Hf3RhNi2Al3 (P-62m)
functional: MACE-MPA-0 (machine-learned potential)
lowest q = 0 optical phonon frequency ν_opt (minus sign if imaginary): 87.15 1/cm

HfPdNiAl (F-43m)
functional: r2SCAN
formation energy per atom: -0.70 eV/atom

Sn4SiGe3 (R3m)
functional: r2SCAN
unit-cell edge length a: 4.306 angstrom
unit-cell parameter c: 42.55 angstrom
crystallographic density Dx: 5.256 g cm⁻³
mean NN distance: 2.590 angstrom
min. Si–1NN distance: 2.578 angstrom
d_max from Si to its first coordination shell: 2.610 angstrom

double perovskite La2FeCoO6 (R-3)
functional: PBEsol
total magnetic moment per atom: 0.50 μB/atom

α-arsenic, +1.2% equibiaxial strain in (0001)
functional: r²SCAN+D3(BJ)
lowest q = 0 optical phonon frequency ν_opt (minus sign if imaginary): 174.4 1/cm

MnRhTe (F-43m)
functional: HSE06
remark: doubtful: it includes the strain energy of another functional's geometry
formation energy per atom: -0.61 eV/atom

beta-ZrSi (Cmcm), +2.25% uniaxial strain along [100]
functional: HSE06
average volume per atom: 17.6 Å³/atom
lab value: unstrained ZrSi (Cmcm): volume 17.49 Å³/atom (diffraction)

Zr4RhCo (I422)
functional: r2SCAN
density of states within about 0.2 eV of the Fermi energy: 1.181 states/eV per atom